{"formula": "FeCo2Si", "sg": "Fm-3m", "xc": "WC", "mean Fermi speed [10⁵ m/s]": 2.648, "largest on-site spin moment [Bohr magnetons]": 2.670, "observed": "ordered moment = 2.6 μB (L2_1 full Heusler, for Fe, 300 K, XMCD at L2)"}
{"formula": "CsRbH4P2O8", "sg": "Pm", "xc": "PBE", "remark": "doubtful: the cell and its end members may not have kept one structure", "alloy formation enthalpy from the P21/m parent compounds CsH2PO4 and RbH2PO4 [meV atom⁻¹]": 1.764}
{"formula": "NbTa2HfC4", "sg": "C2/m", "case": "Vac_Ta^×, supercell size: 32 atoms", "xc": "PBEsol", "average DOS within approximately ±0.4 eV of the Fermi level [states/eV per atom]": 0.253}
{"formula": "B2 ZnMn", "case": "Cu_Zn, 1/16 substitution", "xc": "PBE", "average DOS within approximately ±0.4 eV of the Fermi level [states/eV per atom]": 0.577, "M_tot per cell [Bohr magnetons]": 0.000, "largest on-site spin moment [Bohr magnetons]": 3.341}